Calculated properties

| crystal | symmetry | case | functional | remark | result | expt. |
|---|---|---|---|---|---|---|
| ZrW4N5 | I4/m | - | PBEsol | - | computed band gap E_g 0.00 eV | - |
| H3 Ru1 | No. 167 | at 12 GPa | MACE-MPA-0 (machine-learned potential) | - | average volume per atom 5.4 Å³/atom | - |
| Se1 Zn1 | No. 129 | +1.5% biaxial strain in the (001) plane | PET-MAD-S 1.6+D3(BJ) (machine-learned potential) | without LO-TO splitting | ω_max(Γ) 241 1/cm | unstrained Se1 Zn1 (zincblende, F-43m): highest zone-centre phonon = 207 cm⁻¹ (Raman scattering) |
| Bi3 In4 Sb1 | No. 107 | - | PBE | - | energy relative to the Pmma ordering with 25% unlike pairs 1.476 meV/atom | - |
| Ge2 Sb2 Te5 | No. 1 | P1 order with 50% unlike pairs | r2SCAN | doubtful: it includes the strain energy of another functional's geometry | formation energy -0.05 eV atom⁻¹ | Ge2 Sb2 Te5 (layered tetradymite-like, P-3m1): formation enthalpy = -96.16 kJ/mol (298 K, silver-saturated, extrapolated from 455-505 K, EMF of galvanic cells) |
| ordered Ge0.5Si0.5O2 | No. 51 | - | PBE | - | lattice parameter a 5.432 Å; lattice constant b 5.458 Å; c-axis lattice parameter 7.768 Å; crystal density 2.375 g/cm3; mean nearest-neighbour distance 1.653 Å | - |
| Se1 Sn1 | - | free-standing 2D crystal | LDA | - | E_vac − E_CBM 3.70 eV | - |
| Ag3 Zn2 | No. 166 | - | PET-MAD-S 1.6 (machine-learned potential) | - | formation energy 0.00 eV atom⁻¹ | - |
| Ir6 Nb1 W1 | No. 187 | -2% uniaxial strain along [0001] | PBEsol | - | average volume per atom 14.3 Å³/atom | - |
| TaWN2 | Imm2 | - | PBEsol | doubtful: it includes the strain energy of another functional's geometry | formation energy -0.84 eV atom⁻¹ | - |
| Ge1 Se1 | - | free-standing 2D crystal, +1% biaxial strain in its plane | PBEsol | - | E_vac − E_CBM 3.49 eV | - |
| tetragonal BaTiO3 | P4mm | - | r2SCAN | - | m_e* 0.68 mₑ | electron mass = 6.5 m_e (n-type) |
| Pb3 Sn1 | No. 115 | - | PBE | - | computed band gap E_g 0.00 eV | - |
| InSbSeTe2 | R3m | -1.5% uniaxial strain along [1-100] | LDA | - | energy relative to the unstrained structure 1.207 meV/atom; uniaxial stress (tension positive) -0.910 GPa | - |
| K2O6BrCl | Cm | - | PBEsol | - | average volume per atom 16.4 Å³/atom | - |
| Ag1 Cu2 Sn1 | No. 216 | - | r2SCAN+rVV10 | - | density of electronic states g(E) within roughly 0.2 eV on either side of the Fermi level 0.214 states/eV per atom; average Fermi velocity 12.61 10⁵ m/s | - |